Calculated properties

| formula | symmetry | case | measured | functional | remark | result |
|---|---|---|---|---|---|---|
| orthorhombic ScPtAl | #62 | - | - | SevenNet-l3i5 (machine-learned potential) | - | E$_{form}$ -1.18 eV per atom |
| Fr3As | P63/mmc | (0001) surface, 22.7 Å film | - | GGA-PBEsol | - | E$_{surf}$ 0.14 J m-2 |
| wadsleyite (Mg2SiO4) | Imma | Ga substituting for Si, 1 in 4 | - | WC | - | net magnetic moment of the simulation cell (spin only) 1 μ_B; largest on-site spin moment 0.561 μ_B |
| Ag2CuSnS4 | I-4 | - | - | GGA-PBEsol | - | average DOS within approximately ±0.4 eV of the Fermi level 0.522 states/eV per atom; arithmetic mean of the Voigt and Reuss shear moduli 16.86 GPa; Hill-averaged Young's modulus 46.90 GPa; second-order elastic constant C$_{11}$ 84.57 GPa; second-order elastic constant C$_{12}$ 67.53 GPa; second-order elastic constant C$_{13}$ 64.52 GPa |
| hexagonal LaRhP | #194 | substitutional Se impurity at the P site, 1 of 8 replaced | - | GGA-PBEsol | - | average DOS within approximately ±0.4 eV of the Fermi level 0.705 states/eV per atom |
| tetragonal ordered Ba$_{0.5}$Sr$_{0.5}$Te | #123 | (110) surface, film thickness 6.8 Å | - | GGA-PBEsol | - | electron affinity 2.67 eV |
| rhombohedral In$_{3}$GaAl$_{3}$N$_{7}$ | #160 | neutral In monovacancy (site 3 of 3), 42-atom simulation cell | - | GGA-PBEsol | - | net magnetic moment of the simulation cell (spin only) 3 μ_B; largest on-site spin moment 0.572 μ_B |
| tetragonal Ag$_{4}$CuZn$_{5}$ | #123 | (110) surface, film thickness 8.4 Å | - | GGA-PBEsol | - | E$_{surf}$ 1.14 J m-2 |
| tetragonal Nb$_{5}$Cr$_{4}$Al | #123 | (101) surface, film thickness 12.2 Å | - | r²SCAN | - | average DOS within approximately ±0.2 eV of the Fermi level 0.749 states/eV per atom; spin polarization P close to the Fermi level -16.10 %; largest on-site spin moment 3.604 μ_B |
| trigonal Nb$_{10}$Sn$_{7}$ | #162 | neutral Nb interstitial, Sn-rich limit, 34-atom supercell | - | r2SCAN+rVV10 | - | defect formation enthalpy ΔH$_{f}$ 0.53 eV |
| monoclinic Zr$_{5}$Sc$_{3}$Fe$_{2}$Co$_{6}$ | #5 | - | - | GGA-PBEsol | doubtful: it relaxed to a cell whose proportions differ from the given one's by over 8% | E$_{form}$ -0.32 eV per atom |
| hexagonal SrNiCuSi | #187 | - | - | r²SCAN | - | length of lattice vector a 4.066 Å; lattice parameter c 10.55 Å |
| trigonal Co$_{2}$NiAl$_{3}$ | #156 | neutral Ni monovacancy, 54-atom simulation cell, with respect to the elemental phases | - | GGA-PBEsol | - | defect formation enthalpy ΔH$_{f}$ 1.49 eV |
| Ca3Pt3Cu | Cmcm | Zn substituting for Cu, 1 in 6 | - | HSE | doubtful: it includes the strain energy of another functional's geometry | substitution energy E$_{sub}$ -0.70 eV |
| rhombohedral Zn$_{6}$S$_{5}$Se | #146 | - | - | SOGGA11-X | - | calculated band gap E$_{g}$ 5.06 eV |
| trigonal ordered Sn$_{0.5}$Si$_{0.375}$Ge$_{0.125}$ | #156 | - | - | AM05 | doubtful: it includes the strain energy of another functional's geometry | mixing enthalpy with respect to P63/mmc SnGe and P63/mmc SnSi 3.868 meV/atom |
| rhombohedral MgCdHg$_{2}$Te$_{4}$ | #160 | (11$\bar{2}$0) surface, film thickness 4.6 Å | - | r²SCAN | - | E$_{surf}$ 0.20 J m-2 |
| GeSe2 | Fdd2 | Re substituting for Ge (site 1 of 2), 1 in 12 | - | r2SCAN+rVV10 | doubtful: it includes the strain energy of another functional's geometry | substitution energy E$_{sub}$ 1.33 eV |
| β-MoSi2 | P6222 | V substituting for Si, 1 in 18 | - | r2SCAN+D3(BJ) | doubtful: the moment doesn't fit the electron count, so bands are partly filled on this k-mesh | net magnetic moment of the simulation cell (spin only) 1.148 μ_B; largest on-site spin moment 1.295 μ_B |
| tetragonal Ir$_{4}$PtAl$_{5}$ | #123 | (110) surface, film thickness 4.1 Å | - | HSE | - | average DOS within approximately ±0.2 eV of the Fermi level 0.379 states/eV per atom |
| orthorhombic CaScCuS$_{2}$Te | #63 | neutral Ca monovacancy, 36-atom simulation cell, with respect to the elemental phases | - | GGA-PBEsol | - | defect formation enthalpy ΔH$_{f}$ 3.59 eV |
| tetragonal SnHgCu2Te4 | I-42m, No. 121 | Mn substituting for Cu (Mn_Cu), site fraction 1/8 | - | OFR2 | doubtful: it includes the strain energy of another functional's geometry | substitution energy E$_{sub}$ 0.03 eV |
| triclinic Ga$_{14}$Se$_{7}$Bi$_{2}$Te$_{12}$ | #1 | closely spaced dopants | - | GGA-PBEsol | doubtful | pair interaction energy (negative = attractive) -0.288 eV |
| orpiment (As2S3) | P21/c | - | a = 4.22, b = 9.57, c = 11.46 Å (monoclinic layered orpiment, powder XRD, on the paper's own axes) | r2SCAN+D3(BJ) | - | length of lattice vector a 4.289 Å; length of lattice vector b 9.625 Å; lattice parameter c 12.19 Å |
| monoclinic MgCd$_{3}$Zn$_{2}$O$_{6}$ | #6 | neutral Cd monovacancy (site 3 of 3), 24-atom simulation cell | - | r2SCAN+D4 | - | net magnetic moment of the simulation cell (spin only) 1.992 μ_B; largest on-site spin moment 0.615 μ_B |
| LaBr3 | - | (0001) film, about 11 Å thick | - | GGA-PBEsol | - | calculated band gap E$_{g}$ 3.01 eV |
| monoclinic ordered Ta$_{1.25}$Nb$_{0.75}$C | #8 | substitutional W impurity at the Nb site (site 1 of 3), W doping level: 16.7% | - | vdW-DF3-opt2 | - | average DOS within approximately ±0.4 eV of the Fermi level 0.348 states/eV per atom |
| Hf2Si | I4/mcm | Cu substituting for Hf, 1 in 16 | - | HSEsol | - | average DOS within approximately ±0.4 eV of the Fermi level 0.437 states/eV per atom |
| tetragonal RbKCd$_{2}$As$_{2}$ | #99 | neutral Cd interstitial, 24-atom simulation cell | - | HSE | - | calculated largest gap near E$_{F}$ 0.234 eV; calculated HOMO-LUMO gap 0.234 eV |
| CdInAlSe4 | I-4 | - | - | r²SCAN | - | length of lattice vector a 5.984 Å; lattice parameter c 10.96 Å |
| trigonal Cu$_{2}$AsCl | #156 | (11$\bar{2}$0) surface, film thickness 5.0 Å | - | BLYP | - | electron affinity 4.38 eV |
| L12 TaRh$_{3}$ | - | substitutional Fe impurity at the Ta site, 1 of 8 replaced | - | r²SCAN | - | length of lattice vector a 3.855 Å; mean distance between the dopant and its 12 nearest neighbours 2.718 Å; per-atom volume change ΔV/V$_{0}$ -0.656 % |